* GeSi2 (I-4m2), +0.5% biaxial strain in the (001) plane: DFT-LDA (remark: without LO-TO splitting) ω_max(Γ) 478 cm-1
* Mn2HF (P-4m2): MACE-MPA-0 (machine-learned potential) (remark: doubtful: it relaxed to a cell whose proportions differ from the given one's by over 8%; without LO-TO splitting) ω_max(Γ) 913 cm-1
* Mg4GeSnO8 (P2/m, monoclinic): GGA-PBEsol (remark: without LO-TO splitting) ω_max(Γ) 694 cm-1
* Ti4Co7Al6 (Im-3m, cubic): MACE-MPA-0 (machine-learned potential) (remark: without LO-TO splitting) ω_max(Γ) 375 cm-1
* Sr2HfSnO6 (Fm-3m, cubic), at a pressure of 4 GPa: GGA-PBE (remark: without LO-TO splitting) ω_max(Γ) 840 cm-1
* MoSi2-type Au2Al (I4/mmm, tetragonal): GGA-PBEsol (remark: without LO-TO splitting) ω_max(Γ) 199 cm-1
* VMoN2 (R-3m, rhombohedral): MACE-MPA-0 (machine-learned potential) (remark: without LO-TO splitting) ω_max(Γ) 460 cm-1
* ZrS2 (zirconium disulfide), nanosheet: DFT-LDA (remark: without LO-TO splitting) ω_max(Γ) 346 cm-1
* PtAl (Pm-3m, cubic), keeping the NiAl lattice: GGA-PBE (remark: without LO-TO splitting) ω_max(Γ) 347 cm-1
* Zn2SnSiO6 (R3, rhombohedral): rigid-ion Morse (force field) (remark: without LO-TO splitting) ω_max(Γ) 860 cm-1
* hexagonal mercuric oxide, +1.5% biaxial strain parallel to (0001), zero out-of-plane strain: DFT-LDA (remark: without LO-TO splitting) ω_max(Γ) 569 cm-1
* SiGe3 (P-6m2, hexagonal), uniaxially strained by +2% along [1-100]: MACE-MPA-0 (machine-learned potential) (remark: without LO-TO splitting) ω_max(Γ) 389 cm-1
* C15 Laves phase TaV2, +3.6% (001) biaxial strain: GGA-PBE (remark: without LO-TO splitting) ω_max(Γ) 345 cm-1
* half-Heusler HfNiSi: PW91 (remark: without LO-TO splitting) ω_max(Γ) 307 cm-1
* wurtzite AlAs (P63mc), +1% biaxial strain in the (0001) plane: GFN1-xTB (tight binding) (remark: without LO-TO splitting) ω_max(Γ) 339 cm-1; vs measured: unstrained AlAs (zinc blende, F-43m): highest zone-centre phonon = 363 cm⁻¹ (Raman)
* Ba10P5ClBr4 (R-3m, rhombohedral): PET-OMat-S (machine-learned potential) (remark: without LO-TO splitting) ω_max(Γ) 241 cm-1
* WCr3O8 (Pm, monoclinic): MACE-MPA-0 (machine-learned potential) (remark: without LO-TO splitting) ω_max(Γ) 676 cm-1
* Ga2PAs (Pmn2_1, orthorhombic): GFN1-xTB (tight binding) (remark: without LO-TO splitting) ω_max(Γ) 321 cm-1
* CaMg2Bi2 (P-3m1), +1% uniaxial strain along [1-100]: GGA-PBEsol (remark: without LO-TO splitting) ω_max(Γ) 232 cm-1
* ZnSn4S5 (I4/mmm): SevenNet-l3i5 (machine-learned potential) (remark: without LO-TO splitting) ω_max(Γ) 298 cm-1
* CdZnSeTe (R3m, rhombohedral), -3.6% (10-10) biaxial strain: Stillinger-Weber (force field) (remark: without LO-TO splitting) ω_max(Γ) 308 cm-1
* zincblende mercury selenide (F-43m, cubic), -1.2% (111) biaxial strain: GGA-PBEsol (remark: without LO-TO splitting) ω_max(Γ) 130 cm-1; vs measured: unstrained HgSe (F-43m): highest zone-centre phonon = 133 cm⁻¹ (90 K, Raman scattering)
* Li4AuCuSb2 (R3m), +3% biaxial strain in the (0001) plane, other dimensions held: PET-OMat-S (machine-learned potential) (remark: without LO-TO splitting) ω_max(Γ) 354 cm-1
* Pb2SSe (R-3m), at 1 GPa: GGA-PBEsol (remark: without LO-TO splitting) ω_max(Γ) 193 cm-1